First-principles data

Calculations on LiBiO3 [R-3] with SevenNet-0+D3(BJ) (machine-learned potential) yield a G_H of 24.21 GPa, a VRH-averaged elastic modulus E of 65.21 GPa, an elastic constant C11 of 155.5 GPa, an elastic constant C12 of 73.65 GPa, an elastic constant C13 of 31.17 GPa and an elastic constant C33 of 93.62 GPa. Calculations on YSc2Ga3N6 [Cm] with LDA yield a CBM effective mass of 0.51 mₑ. With LDA, we obtain for Si6C5Ge [Cm] (+1.6% uniaxial strain along [001]) a theoretical energy gap of 0.00 eV. Calculations on tausonite (SrTiO3) with PET-OMAD-S (machine-learned potential) yield a frequency of the lowest Γ-point optical mode (negative values denote imaginary frequencies) of -63.15 cm⁻¹. With PET-OMat-S (machine-learned potential), we obtain for PdNi3Si4 [Pm] a bulk modulus B_0 of 158 GPa. Experiment gives NiAl (Pm-3m) a shear modulus of 70 GPa (single crystal, aggregate average of measured single-crystal constants), a Young's modulus of 188 GPa, a C11 of 204.6 GPa (single crystal) and a C12 of 143 GPa (B2, single crystal, 298 K). With rev-vdW-DF2, we obtain for CsCl-type NiAl a N(E) within ~0.2 eV of E_F of 0.413 states/eV per atom, a Fermi-surface average of v_F of 7.410 10⁵ m/s, a G_H of 70.17 GPa, a VRH-averaged elastic modulus E of 183.8 GPa, an elastic constant C11 of 203.9 GPa and an elastic constant C12 of 139.8 GPa. Calculations on Nb4CoP [P4/mcc] with GGA-PBE yield a N(E) within ~0.4 eV of E_F of 0.918 states/eV per atom. Calculations on CoNiAl2 [P4/mmm] (+2.4% biaxial strain in the (100) plane) with EAM (force field) yield a frequency of the lowest Γ-point optical mode (negative values denote imaginary frequencies) of 158.2 cm⁻¹. With LDA, we obtain for GeSi2C3 [P3m1] a N(E) within ~0.2 eV of E_F of 0.245 states/eV per atom. Calculations on Mg2SSe [P3m1] with GGA-PBEsol yield a lattice parameter a of 4.119 Å, a cell parameter along the c axis of 6.606 Å, a mass density of 2.731 g/cm³, an average distance from each atom to its closest neighbor of 2.478 Å, a minimum first-shell distance around S of 2.448 Å and a longest center-to-vertex distance in the S coordination polyhedron of 2.477 Å. With vdW-DF-cx, we obtain for InGa3Te2Se2 [P3m1] (remark: without LO-TO splitting) an ω_max(Γ) of 286 cm⁻¹. With PBE+D3(BJ), we obtain for AuCu9Ga2 [P3m1] (-1.6% biaxial strain in the (0001) plane) a N(E) within ~0.4 eV of E_F of 0.321 states/eV per atom. Calculations on ZrCuPb [P63/mmc] with GGA-PBE yield an average volume per atom of 19.9 Å³ per atom. Calculations on KMnBi [P4/nmm] with GGA-PBE yield a theoretical energy gap of 0.56 eV. With GGA-PBE, we obtain for TiMo3S8 [P-6m2] (remark: doubtful: it includes the strain energy of another functional's geometry) a formation energy per atom of -0.93 eV atom⁻¹. Measurements on AgCrSe2 (ordered layered phase, R3m) find a band gap of 0.5 eV (single crystal, optical conductivity from reflectivity). With HSE03, we obtain for AgCrSe2 [R3m] (spins alternating (0001) planes) a theoretical energy gap of 1.14 eV. Experimentally, unstrained Li3SbO4 (P2/c) has a volume of 9.49 Å³/atom (293 K, diffraction). Calculations on Li3SbO4 [I4/mmm] (+0.8% biaxial strain in the (001) plane) with PET-OMAD-S (machine-learned potential) yield an average volume per atom of 9.3 Å³ per atom. With LDA, we obtain for an isolated sheet of CoVS2Br2 a largest local spin magnetic moment μ_spin of 1.557 Bohr magnetons. Calculations on CoNi4Si10 [Immm] (+1% uniaxial strain along [001]) with GFN1-xTB (tight binding) yield a strain energy E_s of 0.266 meV per atom and a uniaxial normal stress (compression negative) of 0.623 GPa. With MACE-MPA-0 (machine-learned potential), we obtain for CaLaAlO4 [I4mm] (+1% biaxial strain in the (110) plane) an average volume per atom of 12.5 Å³ per atom. With GGA-PBE, we obtain for CaAgAs [P63/mmc] (remark: doubtful: it includes the strain energy of another functional's geometry) a formation energy per atom of -0.73 eV atom⁻¹. Calculations on Ga6P5As [Pmm2] (+1.6% biaxial strain in the (100) plane, other dimensions held) with PBEsol+D3(BJ) yield a strain energy E_s of 6.563 meV per atom and a mean biaxial stress (tension positive) of 3.209 GPa. With PET-OMat-S (machine-learned potential), we obtain for AlIn3O6 [R3] (-1.6% biaxial strain in the (0001) plane) an average volume per atom of 11.8 Å³ per atom. Calculations on B1 PbS (+3.6% uniaxial strain along [111], other dimensions held) with GGA-PBEsol yield a strain energy E_s of 8.577 meV per atom and a uniaxial normal stress (compression negative) of 3.014 GPa. With GGA-PBEsol, we obtain for MgZnO2 [Amm2] a formation energy per atom of -2.08 eV atom⁻¹. Calculations on anatase HfO2 with GGA-PBEsol (remark: doubtful) yield an energy difference ΔE with respect to the fluorite structure of -35.83 meV per atom. Calculations on SnGeTe2 [R3m] with PET-OMAD-S (machine-learned potential) yield a frequency of the lowest Γ-point optical mode (negative values denote imaginary frequencies) of 36.02 cm⁻¹. With GGA-PBE, we obtain for HfSnS4 [P3m1] (+2% biaxial strain in the (0001) plane) a harmonic mean of the directional hole effective masses of 0.730 mₑ. With MACE-MPA-0 (machine-learned potential), we obtain for PbSiGe2 [P3m1] (-1.6% uniaxial strain along [1-100]) a strain energy E_s of 1.237 meV per atom and a uniaxial normal stress (compression negative) of -0.931 GPa. With PET-MAD-S 1.6 (machine-learned potential), we obtain for SiGe [P3m1] a bulk modulus B_0 of 79 GPa. In the lab, PdAl (phase not stated) shows a formation enthalpy of -185 kJ/mol. Calculations on PdAl [R-3m] with GGA-PBEsol yield a formation energy per atom of -0.74 eV atom⁻¹. With GGA-PBEsol, we obtain for SnSiO4 [Pmma] (remark: doubtful) a harmonic mean of the directional hole effective masses of 1.657 mₑ.